DFT results

Within r2SCAN+SOC, a neutral Al-on-Ir antisite defect (Al(Ir)) (8-fold site) in Al4Ir5Ta (space group P4/mmm) (40-atom cell) is found to have a density of states within about 0.4 eV of the Fermi energy of 0.234 states/eV per atom.

Within LDA, the (10-10) surface plane of In3La4 (space group R-3) (8.4 Å film) is found to have a density of states within about 0.2 eV of the Fermi energy of 1.040 states/eV per atom.

Within PET-OMat-S (machine-learned potential), the (100) surface plane of AlPd2 (space group Pnma) (8.1 Å film) is found to have a surface energy γ of 1.51 J m⁻².

The (010) surface plane of double perovskite In2MnNiO6 (8.0 Å film) was studied in SevenNet-0 (machine-learned potential), where its surface energy γ equals 1.08 J m⁻².

Cd substituting for Cu in BaLaCuS3 (space group Pnma) (1 in 8) was studied in AM05 (remark: doubtful: it includes the strain energy of another functional's geometry), where its energy of substitution equals 0.87 eV.

Within r2SCAN, a substitutional Sn impurity at the Cu site (Sn(Cu)) in Cu2S4SiZn (space group Pmn21) (1 in 8) is found to have a cell parameter a of 7.268 angstrom, a b of 6.583 angstrom, a c-axis lattice parameter of 6.230 angstrom, an average of the 4 shortest interatomic distances from the doping site of 2.731 angstrom and a relative variation of the volume per atom of 3.993 %.

Within HSE06, a neutral He interstitial defect (He(i)) in CuS3ScSn (space group P21/m) (36-atom cell, from the pure elements) (remark: doubtful: it includes the strain energy of another functional's geometry) is found to have an energy of formation of 0.76 eV.

Within HSE06, a neutral Sn vacancy (V(Sn)) in HfO4Sn (space group I-4m2) (30-atom cell) is found to have a computed energy separation between the highest filled and lowest empty states of 2.423 eV, a M_tot per cell of 4 Bohr magnetons and a max. atomic spin moment m_s of 0.670 Bohr magnetons.

Within PBEsol, Sc2Pd2Ge3 (space group Cmcm) is found to have a volume per atom of 17.2 A^3/atom.

Within r2SCAN+SOC, the (010) surface plane of Mo4V (space group C2/m) (4.4 Å film) (remark: doubtful: it includes the strain energy of another functional's geometry) is found to have a surface energy γ of 2.99 J m⁻².

A substitutional La impurity at the Sr site (La(Sr)) in Ni4Sb4Sr3 (space group I-42m) (1 in 9) was studied in optB88-vdW, where its density of states within about 0.4 eV of the Fermi energy equals 0.703 states/eV per atom.

Within PBEsol, a substitutional vanadium impurity at the Sn site in L12 Ni3Sn (space group Pm-3m) (1 in 8) is found to have a density of states within about 0.4 eV of the Fermi energy of 0.681 states/eV per atom.

Experimentally, B2Ru3Tb (P6/mmm) has a = 5.495, c = 3.01 Å (diffraction). Within PBEsol, B2Ru3Tb (space group P6/mmm) is found to have a cell parameter a of 5.446 angstrom and a c-axis lattice parameter of 2.983 angstrom.

The (110) surface plane of AlRh2Ta (space group P4/mmm) (10.2 Å film) was studied in r2SCAN+SOC, where its work function φ equals 4.68 eV.

Within PET-OMat-S (machine-learned potential), CoMoRhTa (space group Fmmm) is found to have a ΔH_f of -0.18 eV per atom.

Within TM, MgZr3Ir2NiAlGa (space group Pm) (remark: doubtful: it includes the strain energy of another functional's geometry) is found to have a mixing enthalpy with respect to Amm2 MgZr3Ir2NiAl2 and Amm2 MgZr3Ir2NiGa2 of -1.083 meV/atom.

A neutral Ge vacancy (V(Ge)) (site 3 of 3) in CGeSi2 (space group Pmm2) (48-atom cell, from the pure elements) was studied in r2SCAN+SOC (remark: doubtful: it includes the strain energy of another functional's geometry), where its energy of formation equals 0.31 eV.

The (110) surface of Ge2SnTe4 (space group C2/m) (15.5 Å film) was studied in r2SCAN, where its density of states within about 0.2 eV of the Fermi energy equals 0.306 states/eV per atom.

Within MVS, Mg5SrY4 (space group P4/mmm) is found to have a density of states within about 0.4 eV of the Fermi energy of 0.807 states/eV per atom.

Within r2SCAN, a neutral O vacancy (V(O)) (site 1 of 3) in BBaBiO4 (space group P-1) (28-atom cell, from the pure elements) is found to have an energy of formation of 5.83 eV.

Within PET-OMat-S (machine-learned potential), a neutral Ga vacancy (V(Ga)) (site 2 of 4) in Al2AsGa4Sb5 (space group P1) (36-atom cell, from the pure elements) is found to have an energy of formation of 2.19 eV.

A neutral Ba vacancy (V(Ba)) in BaMg2P2 (space group I4/mmm) (45-atom cell, from the pure elements) was studied in PBEsol, where its energy of formation equals 4.56 eV.

The (11-20) surface plane of C4NbSiTa2 (space group P3m1) (8.2 Å film) was studied in r2SCAN, where its ⟨d_NN⟩ equals 1.962 angstrom, its slab thickness between the outermost nuclei equals 6.947 angstrom and its shortest interatomic distance equals 1.801 angstrom.

Within PBEsol, a neutral Ta-on-Ru antisite defect (Ta(Ru)) (next to 10 Ru and 2 Ta) in Ru5Ta (space group C2/c) (36-atom cell, Ru-rich) is found to have an energy of formation of 0.06 eV.

Within OFR2, AlCoY2 (space group P4/mmm) (remark: doubtful: it includes the strain energy of another functional's geometry) is found to have a ΔH_f of -0.35 eV per atom.

Cu3Ga2Hf2Ni (space group P3m1) was studied in HSE06, where its density of states within about 0.2 eV of the Fermi energy equals 0.299 states/eV per atom.

Within r2SCAN+rVV10, the (001) surface plane of AlSe2Y3 (space group Immm) (19.0 Å film) is found to have a density of states within about 0.2 eV of the Fermi energy of 0.234 states/eV per atom.

Within r2SCAN, a substitutional P impurity at the Se site (P(Se)) in a sheet of Se2Te (1 in 24) is found to have a M_tot per cell of 1 Bohr magnetons and a max. atomic spin moment m_s of 0.064 Bohr magnetons.

The (11-20) surface plane of Bi2PtSe (space group R-3m) (5.9 Å film) was studied in r2SCAN+SOC (remark: doubtful: it includes the strain energy of another functional's geometry), where its surface energy γ equals 0.52 J m⁻².

Pd substituting for Co (site 2 of 3) in Co3NiSi2 (space group Pmn21) (1 in 12) was studied in HISS (remark: doubtful: the cells may be in different spin or electronic states, so their differences needn't come from the stated change), where its density of states within about 0.4 eV of the Fermi energy equals 0.233 states/eV per atom, its spin polarization near E_F equals -5.04 %, its M_tot per cell equals 12.51 Bohr magnetons and its max. atomic spin moment m_s equals 1.496 Bohr magnetons.

Cs2TlSb (space group P21/m) was studied in HSE06, where its cell parameter a equals 7.870 angstrom, its b equals 4.805 angstrom, its c-axis lattice parameter equals 11.26 angstrom and its β (conventional cell) equals 108.2 deg.

The (110) surface plane of Ag4InSc5 (space group P4/mmm) (7.2 Å film) was studied in LDA, where its work function φ equals 3.85 eV.